At the r2SCAN level, TiSnS4 (space group #164) (remark: doubtful: it includes the strain energy of another functional's geometry) shows a formation energy of -0.98 eV atom⁻¹.

At the PET-MAD-S 1.6 (machine-learned potential) level, cubic perovskite CsHgF3 (space group Pm-3m) shows a formation energy of -2.23 eV atom⁻¹.

At the PET-MAD-S 1.6 (machine-learned potential) level, Sn3CGe2 (space group #8) shows a formation energy of 0.44 eV atom⁻¹.

At the PET-OMat-S (machine-learned potential) level, YGaP2 (space group #156) shows a formation energy of -0.62 eV atom⁻¹.

At the PBEsol level, SrVN2 (space group #14) shows a formation energy of -1.20 eV atom⁻¹.

According to PBEsol, BaH2 (space group #225) has a formation energy of -0.50 eV atom⁻¹. As measured, BaH2 (Pnma) has a formation enthalpy of -178.7 kJ/mol (298 K, standard enthalpy quoted from the National Bureau of Standards tables).

At the PBEsol level, CPb2 (space group #74) shows a formation energy of 0.79 eV atom⁻¹.

At the LAK level, Ba2TaSnO6 (space group #123) (remark: doubtful: it includes the strain energy of another functional's geometry) shows a formation energy of -2.86 eV atom⁻¹.